When a sheet of WSTe is calculated with optB86b-vdW (remark: doubtful), the electron affinity is 3.2 eV.

When Mn2Cd2AsPI2 in P3m1, #156 (superlattice with 1/1 periodicity) is calculated with DFT-PBEsol, the density of states within about 0.4 eV of the Fermi level is 0.403 states/eV per atom, the spin polarisation near the Fermi level is -8.63 % and the largest spin moment on one atom is 4.122 μB.

When PtNiCu intermetallic in P3m1, #156 is calculated with DFT-PBEsol, the magnetic moment is 0.2 μB/atom.

We ran DFT-PBE on NbTiGe2 (niobium titanium germanide) in Pmmm, #47 and found that its calculated band gap is 0.0 eV.

We ran DFT-PBEsol on wurtzite cadmium selenide and found that its volume is 28 Å³/atom. Experiment gives CdSe (P63mc) a volume of 28.05 Å³/atom (diffraction).

We ran HSE06@PBE on a two-dimensional (2D) nanosheet of tungsten diselenide (bilayer, 180° twist, Se on top of Se) (remark: doubtful: the step to a band edge, which was taken from another method's bands, may not hold here) and found that its calculated band gap is 2.0 eV.

When a two-dimensional (2D) nanosheet of SbBiSeTe2 is calculated with PBE+D3, the ionization potential is 5.3 eV.

When ScVSiGe in P21 (2 + 2 superlattice) is calculated with DFT-r2SCAN (remark: doubtful: it includes the strain energy of another functional's geometry), the formation energy is -0.6 eV/atom.

We ran DFT-PBEsol on Bi2ScAlO6 (bismuth scandium aluminum oxide) in R3m, #160 (superlattice with 1/1 periodicity) and found that its formation energy is -2.3 eV/atom.

We ran WC on In3PSb2 in P3m1, #156 and found that its formation energy is -0.1 eV/atom.

We ran DFT-r2SCAN on SnMoNi6 in Pmm2 (1 + 1 superlattice) and found that its density of states within about 0.4 eV of the Fermi level is 0.804 states/eV per atom.

We ran PBE+D3(BJ) on a two-dimensional (2D) nanosheet of BiSbSe3 (two monolayers stacked with a 180° twist, selenium above antimony) (remark: doubtful) and found that its electron affinity is 4.9 eV.

When TaMoW6 intermetallic in R-3m, #166 (superlattice with 1/1 periodicity) is calculated with EAM (force field), the bulk modulus is 287 GPa.

We ran DFT-PBEsol on LiLaCdSb2 in Pmmm and found that its formation energy is -0.6 eV/atom.

We ran DFT-PBEsol on Pb2SiGeC4 in P3m1, #156 (superlattice with 2/2 periodicity) and found that its calculated band gap is 0.5 eV.

We ran SevenNet-0 (machine-learned potential) on TaNbCN in P3m1, #156 (superlattice with 2/2 periodicity) and found that its bulk modulus is 273 GPa.